We ran PET-OMAD-S (machine-learned potential) on AgGaO2 (R3m) and found that its mean atomic volume is 13 Å³/atom. In the lab, AgGaO2 (Pna21) shows a volume of 13.59 Å³/atom (293 K, diffraction).

We ran DFT (PBE) on Sc2InAl2N5 (R-3m) and found that its mean atomic volume is 11 Å³/atom.

We ran DFT (PBE) on AlW2N3 (Immm, orthorhombic) and found that its mean atomic volume is 10 Å³/atom.

When Ga2InBi3N6 (P3m1, trigonal) is calculated with PET-OMAD-S (machine-learned potential), the mean atomic volume is 16 Å³/atom.

We ran MACE-MPA-0 (machine-learned potential) on Sn3Ge3As8 (R-3m) and found that its mean atomic volume is 25 Å³/atom.

When Ti2PbSrO6 (P4/mmm, tetragonal) (+0.75% (001) biaxial strain) is calculated with DFT (PBE), the mean atomic volume is 12 Å³/atom.

When SnIn3Cu4 (Pmm2, orthorhombic) (uniaxial strain ε = +2% along [100]) is calculated with DFT (PBE), the mean atomic volume is 19 Å³/atom.

When ZnFe3Na4As4 (Pmm2, orthorhombic) (uniaxial strain ε = +0.5% along [100]) is calculated with DFT (PBE), the mean atomic volume is 19 Å³/atom.